1. rhombohedral PbSi₄CGe₄ (space group R3m): MACE-MPA-0 (machine-learned potential) average volume per atom 22.6 Å³/atom
2. rhombohedral PdNi (space group R-3m), R-3m symmetry prior to optimization: r2SCAN calculated band gap 0.00 eV
3. monoclinic Mg₂CdCaSe₄ (space group Cm): r2SCAN calculated minimum direct energy gap 2.521 eV
4. GaAlP2 (space group P3m1), -0.8% uniaxial strain along [0001]: PET-MAD-S 1.6 (machine-learned potential) lowest optical phonon frequency at Γ (imaginary shown as negative) 96.41 cm-1
5. orthorhombic ordered Zr₀.₅Ti₀.₅O₂ (space group Cmmm), under biaxial strain of -0.8% in the (100) plane: LDA calculated minimum direct energy gap 2.263 eV [measured: unstrained Zr0.5Ti0.5O2 (alloy, Pbcn): band gap 3.65 eV (diffuse reflectance at room temperature)]
6. hexagonal ordered Ge₀.₅Si₀.₅O₂ (space group P6₃): PBE (remark: doubtful) average of the 4 shortest interatomic distances from the Ge site 1.746 angstrom
7. hexagonal ordered InSe₀.₅S₀.₅ (space group P-6m2): LDA formation energy per atom -0.54 eV per atom
8. CaGaGeH (space group P3m1): r2SCAN calculated band gap 0.72 eV
9. rhombohedral K₄Ni₇Ge₂ (space group R-3m): PBE maximum site-projected spin moment 0.580 μB
10. rhombohedral Fe₂Co₄InAl (space group R-3m), under biaxial strain of +2.4% in the (0001) plane: PBEsol average volume per atom 12.3 Å³/atom
11. tetragonal RbNbO₃ (space group P4mm), fixed KNbO₃ cell: HSE06 calculated band gap 2.74 eV
12. rhombohedral In₃Ga₂PAs₄ (space group R3m): PET-OMat-S (machine-learned potential) lowest optical phonon frequency at Γ (imaginary shown as negative) 33.69 cm-1